Simulation summary

According to DFT (LDA), chalcopyrite copper gallium telluride (+1.5% [100] uniaxial strain) has a volume of 26.0 Å³/atom.
At the MACE-MPA-0+D3(BJ) (machine-learned potential) level, Hf2ZrSnS8 (P1) (at a pressure of 1.5 GPa) shows a volume of 21.2 Å³/atom.
According to PET-OMat-S (machine-learned potential), La2CoAg (P21/m) (remark: doubtful: it relaxed to a cell whose proportions differ from the given one's by over 8%) has a volume of 25.8 Å³/atom.
In experiments on CrVO4 (C2/m) at ambient pressure, the volume is 11.66 Å³/atom (293 K, diffraction). At the DFT (r2SCAN) level, alpha-MnMoO4-type CrVO4 (C2/m) (at 3 GPa) shows a volume of 11.5 Å³/atom.